Computed values

HgBe2Zn2STe4 (space group P1); SevenNet-0 (machine-learned potential); Voigt–Reuss–Hill shear modulus: 15.09 GPa; Hill Young's modulus EH: 41.03 GPa; Voigt-Reuss-Hill Poisson ratio ν_VRH: 0.359; isotropic aggregate VP: 3.453 km/s; polycrystalline transverse sound velocity: 1.618 km/s; ΘD (elastic): 183.8 K
CuAgSbO3 (space group Pc), under 2.5 GPa; r2SCAN+D3(BJ); average electron effective mass: 1.93 m0
TiNb3W3Al (space group R3), under uniaxial strain of +1.5% in the [11-20] direction, other dimensions fixed; r²SCAN; average nearest-neighbor distance: 2.626 Å; minimum first-shell coordination distance d_min of Ti: 2.845 Å; longest Ti–X distance (X = first-shell neighbor): 2.893 Å
YCuO3 (space group R-3c); SevenNet-0 (machine-learned potential); ΔHf: -1.98 eV atom⁻¹
CdBeSeTe (space group R3m); GGA-PBEsol; cell volume per atom: 25.1 Å³/atom
AgCu8 (space group C2/m); GFN1-xTB (tight binding); energy difference ΔE with respect to the I4/mmm phase: -21.30 meV atom⁻¹
CoMn2VO6 (space group R3); SevenNet-0 (machine-learned potential); Voigt–Reuss–Hill shear modulus: 31.32 GPa; Hill Young's modulus EH: 86.04 GPa; Voigt-Reuss-Hill Poisson ratio ν_VRH: 0.373; isotropic aggregate VP: 5.641 km/s; polycrystalline transverse sound velocity: 2.535 km/s; ΘD (elastic): 385.6 K
ScZr4TiSn4 (space group P4/m); PET-OMat-S (machine-learned potential); cell volume per atom: 22.6 Å³/atom
Ta3N5 (space group Cmcm), +6.75% shear strain between [001] and [010]; GGA-PBEsol; average electron effective mass: 0.43 m0
Bi3GaS3Te3 (space group Pm), +2.4% biaxial strain in the (001) plane; HSE; strong-absorption onset (α = 10 μm⁻¹): 2.059 eV; reflectivity at 589 nm: 43.01 %; real part of the complex refractive index at 589 nm: 4.751; 589 nm extinction coefficient: 0.523; real part of the complex refractive index at 193 nm: 0.930; 193 nm extinction coefficient: 1.751
Cu2InGaO4 (space group R-3m); r2SCAN+D3(BJ)-ATM; cell volume per atom: 12.2 Å³/atom
Al4ZrGeS10 (space group Amm2), biaxially strained by +1% in the (100) plane, cell otherwise fixed; GGA-PBEsol (remark: doubtful); average electron effective mass: 0.39 m0
Fe5Co4Ni (space group P4/m), +3% [100]/[001] shear strain; MEAM (force field); elastic strain energy: 5.000 meV atom⁻¹; τ_shear: 4.591 GPa
C6H14N2Te10 (space group P-1), under uniaxial strain of -2.4% in the [100] direction, other dimensions fixed; AK13; calculated energy band gap: 0.99 eV
digallium trisulfide (space group I4_1md), uniaxial strain ε = +2% along [001]; mBJ; average electron effective mass: 0.38 m0
CdSnO3 (space group R-3c), +2% biaxial strain in the (0001) plane; LDA; calculated lowest direct band-gap energy E_dir: 0.448 eV [measured: unstrained CdSnO3 (Pnma): band gap = 3.0 eV (powder)]